Computed values

When TiAl (P4/mmm) is measured, the formation enthalpy is -75 kJ/mol.
Task: estimate the AM05 result for hexagonal titanium aluminide (TiAl) in P-6m2.
Answer: ΔEf -0.25 eV per atom

Q: What does WC give for tetragonal CuCo2 in P4/mmm?
A: The density of electronic states g(E) within roughly 0.2 eV on either side of the Fermi level is 1.463 states/eV per atom, the Fermi-surface average of vF is 2.345 10⁵ m/s, the spin polarization around the Fermi energy is -80.24 % and the highest spin moment of any atom is 1.780 Bohr magnetons.

Measurements on InTe (Fm-3m) find a volume of 29.22 Å³/atom (diffraction).
Task: estimate the r2SCAN result for InTe in Fm-3m.
Answer: V/N 30.2 Å^3/atom

Task: estimate the PBEsol result for orthorhombic Sn8CdAu in C222 (remark: doubtful).
Answer: density of electronic states g(E) within roughly 0.2 eV on either side of the Fermi level 0.348 states/eV per atom